Fe3CoNi12 (P4/mmm) | r²SCAN+rVV10 | net spin moment 1.3 Bohr magnetons per atom
Sb₂B₂PAs₃ (Cm) | PET-OMat-S (machine-learned potential) (remark: without LO-TO splitting) | highest optical phonon frequency at Γ 721 cm-1
PdAu₂Sn₄ (R3̄m) | DFT (r2SCAN) | heat of formation -0.2 eV per atom
Ti₂SbBi (R3̄m) | optB88-vdW | average DOS within approximately ±0.2 eV of the Fermi level 0.943 states/eV per atom | average band velocity magnitude at E_F 2.233 10⁵ m/s
ordered In₀.₅Sc₀.₅BN₂ (I4̄2m), keeping the InGaB₂N₄ lattice | DFT-PBEsol | elastic constant C11 338.9 GPa | elastic constant C12 196.6 GPa | elastic constant C13 236.6 GPa | elastic constant C33 482.2 GPa | elastic constant C44 -17.39 GPa
Ti₃NbCu₃ (R3m) | SevenNet-0 (machine-learned potential) (remark: without LO-TO splitting) | highest optical phonon frequency at Γ 246 cm-1
W₂MoSe₄Te₂ (P3m1), +0.75% (0001) biaxial strain | HSE06+D3 | lattice parameter along the a axis 3.359 Å | c-axis lattice parameter 20.83 Å | mass per unit volume 8.444 g/cm^3 | nearest-neighbor distance averaged over all atoms 2.581 Å | shortest Mo–neighbor distance in the first coordination shell 2.675 Å | longest Mo bond length in the first coordination shell 2.675 Å
Mg₂AuAlTe₄ (I4̄2m) | DFT-PBEsol | hole eff. mass (directional harmonic avg.) 0.319 m_e | G_Hill 14.38 GPa | modulus of elasticity (Hill average) 39.01 GPa | elastic constant C11 57.35 GPa | elastic constant C12 39.96 GPa
Hf₅Bi₂N₃ (R3̄m) | vdW-DF2 | calculated band-gap energy 0.0 eV
Hf2CoN2 (I4/mmm) | MACE-MPA-0 (machine-learned potential) | elastic constant C44 108.3 GPa | Poisson's ratio from the Hill-averaged bulk and shear moduli 0.281 | longitudinal wave velocity of the polycrystalline aggregate 5.454 km/s | polycrystalline transverse sound velocity 3.008 km/s | Debye temperature (elastic) 440.2 K
Cs₂PdNiH₆ (P3̄m1) | hybrid DFT (HSE06) | elastic constant C13 6.62 GPa | elastic constant C33 119.8 GPa | elastic constant C44 3.35 GPa | Poisson's ratio from the Hill-averaged bulk and shear moduli 0.319 | longitudinal wave velocity of the polycrystalline aggregate 2.917 km/s | polycrystalline transverse sound velocity 1.504 km/s
Cr₂SSe₂ (R3̄m) | hybrid DFT (HSE06) | net spin moment 1.2 Bohr magnetons per atom
ordered Hf₃Zr₀.₅Ti₀.₅N (P4/mmm) | hybrid DFT (HSE06) | cell volume per atom 18 Å3/atom
Sc₂Ni₂Ge₃ (Cmcm), under biaxial strain of -1.5% in the (001) plane, other dimensions fixed | DFT (r2SCAN) | average DOS within approximately ±0.4 eV of the Fermi level 0.426 states/eV per atom | ΔE vs. the undeformed cell 6.684 meV/atom | mean in-plane stress (negative in compression) -4.723 GPa
C₈H₄Cr₂Se₈P₂ (Cmce) | hybrid DFT (HSE06) (remark: doubtful: it includes the strain energy of another functional's geometry) | heat of formation 0.8 eV per atom
B2 PdAl (Pm-3m), -0.8% biaxial strain in the (001) plane | LAK (remark: doubtful: the k-mesh, or the interpolation on it, may be too coarse) | ΔE vs. the undeformed cell -0.009 meV/atom | mean in-plane stress (negative in compression) -0.457 GPa
trimanganese silicide (Mn₃Si) (Pm3̄n), pressure: 2 GPa | DFT-PBEsol | lattice parameter along the a axis 4.384 Å | mass per unit volume 7.604 g/cm^3 | nearest-neighbor distance averaged over all atoms 2.257 Å | shortest Mn–neighbor distance in the first coordination shell 2.192 Å | longest Mn bond length in the first coordination shell 2.685 Å | (V − V_0)/V_0 -0.727 % [measured: Mn3Si (low temperature form, Fm-3m) at ambient pressure: density 6.71 g/cm³ (pycnometry)]
Tl₂SiS₃ (C2/m) | DFT-PBEsol | cell volume per atom 26 Å3/atom
vacancy-ordered double perovskite rubidium hexachloroplatinate(IV) (Fm3̄m), under biaxial strain of +1% in the (001) plane, other dimensions fixed | DFT-PBEsol (remark: without LO-TO splitting) | highest optical phonon frequency at Γ 337 cm-1
α-tungsten hexachloride, pressure: 6 GPa | HLE17 | hole eff. mass (directional harmonic avg.) 0.820 m_e
C26H16Se2 (P2/c) | rVV10 | G_Hill 3.46 GPa | modulus of elasticity (Hill average) 9.55 GPa | Poisson's ratio from the Hill-averaged bulk and shear moduli 0.379
Ni₃Pb (Pm3̄m) | PBEsol+DMFT | largest long-lived d-shell local moment in the paramagnetic state 0.102 μB | largest instantaneous d-electron local moment 0.985 μB | m*/m_band 1.736
TiNb2Ge2 (P4/mbm) | MS-B86bl | average DOS within approximately ±0.2 eV of the Fermi level 0.326 states/eV per atom
Sc2PSe (Pmmn) | hybrid DFT (HSE06) (remark: without LO-TO splitting) | highest optical phonon frequency at Γ 360 cm-1
Pt5Zn3 (R-3m), on the lattice of Pt5Au3 | DFT (r2SCAN) | nearest-neighbor distance averaged over all atoms 2.824 Å | mean distance d_avg of the 12 nearest atoms from the Zn site 2.832 Å
Cd₃Zn₃TeS₃Se₂ (Cm) | GW (G0W0 from r²SCAN) | calculated band-gap energy 1.9 eV
SrAg3Al2 (P6/mmm) | DFT (r2SCAN) | cell volume per atom 21 Å3/atom
corundum-type Mg₄Ta₂O₉, -1.5% (0001) biaxial strain | MACE-MPA-0 (machine-learned potential) | cell volume per atom 11 Å3/atom [measured: unstrained Mg4Ta2O9 (P-3c1): volume 10.82 Å³/atom (diffraction)]
MnC₁₈N₅H₁₆O₄ (P1̄), uniaxial strain ∥ [001]: +4.5%, transverse dimensions constant | r²SCAN+rVV10 | largest local spin magnetic moment μ_spin 3.352 μB
Ge₄SeF₆ (R3) | rev-vdW-DF2 (remark: doubtful) | hole eff. mass (directional harmonic avg.) 0.782 m_e
CuMoF₆ (P3) | DFT-PBEsol (remark: doubtful) | cell volume per atom 14 Å3/atom
Cu₃ClI₂ (Imm2) | LDA (VWN) | calculated direct band gap 0.780 eV